FeBi<sub>2</sub>ScO<sub>6</sub> (R3) was studied in GGA-PBEsol (remark: not the ground state), where its formation energy per atom equals -1.82 eV atom⁻¹.
Within MACE-MPA-0 (machine-learned potential), SnSiO4 (P2) is found to have a volume of 14.8 Å3/atom.
Within rigid-ion Morse (force field), MgZnO2 (Cm) (-2% uniaxial strain along [100]) is found to have an elastic strain energy of 1.153 meV atom⁻¹ and a σ (uniaxial, tension positive) of -1.504 GPa.
Within MACE-MPA-0 (machine-learned potential), CuAuBi<sub>2</sub>S<sub>4</sub> (Pm) (+1.5% biaxial strain parallel to (001)) is found to have a volume of 23.7 Å3/atom.
Mg4CdZnO6 (P2/m) was studied in PBEsol+D3, where its calculated minimum direct band gap equals 2.538 eV.
Within LDA, Li<sub>3</sub>AsO<sub>4</sub> (Pnma) (at the lattice parameters of Li<sub>3</sub>PO<sub>4</sub>) is found to have a calculated band gap of 4.45 eV.
Within optB88-vdW, PtK<sub>2</sub>C<sub>2</sub> (P-3m1) is found to have an average electron effective mass of 0.26 mₑ.
Mo (Im-3m) was studied in GGA-PBEsol, where its electronic density of states near the Fermi level (within about 0.2 eV) equals 0.599 states/eV per atom, its average v<sub>F</sub> equals 8.194 10⁵ m/s, its arithmetic mean of the Voigt and Reuss shear moduli equals 130.2 GPa, its aggregate Young's modulus Y (VRH) equals 339.1 GPa, its elastic modulus C<sub>11</sub> equals 505.7 GPa and its elastic modulus C<sub>12</sub> equals 176.4 GPa. In experiments on Mo (Im-3m), the shear modulus is 122 GPa (bcc), the Young's modulus is 330 GPa (bcc), the C11 is 460 GPa (single crystal, 293 K, ultrasonic) and the C12 is 176 GPa (bcc, single crystal, 298 K).
Within PBE+D3(BJ), SnVSe<sub>4</sub> (P3m1) is found to have a crystal density of 5.951 g/cm^3, an average nearest-neighbor distance ⟨d<sub>NN</sub>⟩ of 2.610 Å, an a-axis length of 3.642 Å, a c lattice constant of 11.79 Å and a ⟨d<sub>NN</sub>⟩ (Se site, 3-fold coordination) of 2.611 Å.
Within r²SCAN, BaMnAsBi (I-4m2) (on the lattice of BaMnSbBi) is found to have a largest local magnetic moment (spin contribution) of 4.155 μ_B.
ordered Sn<sub>0.25</sub>Si<sub>0.25</sub>Ge<sub>0.5</sub> (P-4m2) (uniaxial [001] strain of +3.6%, laterally clamped) was studied in GGA-PBE, where its elastic strain energy equals 8.579 meV atom⁻¹ and its σ (uniaxial, tension positive) equals 2.894 GPa.
InGaAlN3 (Cmc21) (+1.5% biaxial strain in the (010) plane) was studied in CHGNet 0.3.0 (machine-learned potential), where its elastic strain energy equals 3.709 meV atom⁻¹ and its average of the two in-plane principal stresses (tension taken as positive) equals 3.127 GPa.
Within GW (G0W0@PBE), ordered Na<sub>2</sub>S<sub>0.5</sub>Se<sub>0.5</sub> (P4/mmm) (-2% biaxial strain parallel to (001)) is found to have a calculated band gap of 3.97 eV.
Within LDA, ordered Si<sub>0.5</sub>Ge<sub>0.5</sub> (Pmma) (remark: without LO-TO splitting) is found to have a highest Γ-point phonon frequency of 491 cm-1. Experimentally, Si0.5Ge0.5 (diamond-type random alloy, Fd-3m) has a highest zone-centre phonon of 490 cm⁻¹ (film, 300 K, Raman scattering).
Within r²SCAN, Cd<sub>4</sub>Zn<sub>2</sub>SeTe<sub>5</sub> (Pmm2) is found to have a m<sub>h</sub>* (harmonic average over directions) of 0.218 mₑ.
LaRu3Si2 (P6/mmm) was studied in GGA-PBEsol, where its formation energy per atom equals -0.63 eV atom⁻¹.
ordered Zr<sub>0.5</sub>Ti<sub>0.5</sub>O<sub>2</sub> (Pc) (+1.5% uniaxial deformation along [100]) was studied in GGA-PBE (remark: doubtful), where its average electron effective mass equals 2.26 mₑ.
Within PET-OMat-S (machine-learned potential), NiPt<sub>2</sub>HfSi<sub>4</sub> (Pm) is found to have a bulk modulus B of 142 GPa.
Within GFN1-xTB (tight binding), MnP-type NiSi (-1% biaxial strain parallel to (100)) (remark: doubtful: it relaxed to a cell whose proportions differ from the given one's by over 8%) is found to have a volume of 13.8 Å3/atom. Experimentally, unstrained NiSi (Pnma) has a volume of 12.10 Å³/atom (diffraction).
Within PBE+D3(BJ), ordered TiSSe<sub>0.5</sub>Te<sub>0.5</sub> (P3m1) (at the lattice parameters of Sn<sub>2</sub>S<sub>2</sub>SeTe) is found to have a calculated band gap of 0.00 eV.
ordered Zn<sub>0.5</sub>Cd<sub>0.5</sub>Ni<sub>2</sub>O<sub>4</sub> (F-43m) (FM) was studied in PW91+U, where its volume equals 10.7 Å3/atom.
cubic CsO<sub>4</sub>Cl (+1.2% biaxial strain parallel to (111)) was studied in GGA-PBE, where its volume equals 22.3 Å3/atom. As measured, unstrained CsO4Cl (F-43m) has a volume of 21.01 Å³/atom (diffraction).
PbAgLiN<sub>2</sub> (P-4m2) was studied in GGA-PBEsol, where its elastic modulus C<sub>44</sub> equals 28.82 GPa, its polycrystalline Poisson's ratio ν (Hill average) equals 0.320, its v<sub>L</sub> (polycrystal) equals 4.087 km s⁻¹, its polycrystalline transverse sound velocity equals 2.105 km s⁻¹ and its elastic-constant Debye temperature T<sub>D</sub> equals 285.9 K.
Within rigid-ion Morse (force field), TiSi<sub>2</sub>O<sub>6</sub> (C2) (-1.6% biaxial strain parallel to (001)) is found to have a volume of 13.9 Å3/atom.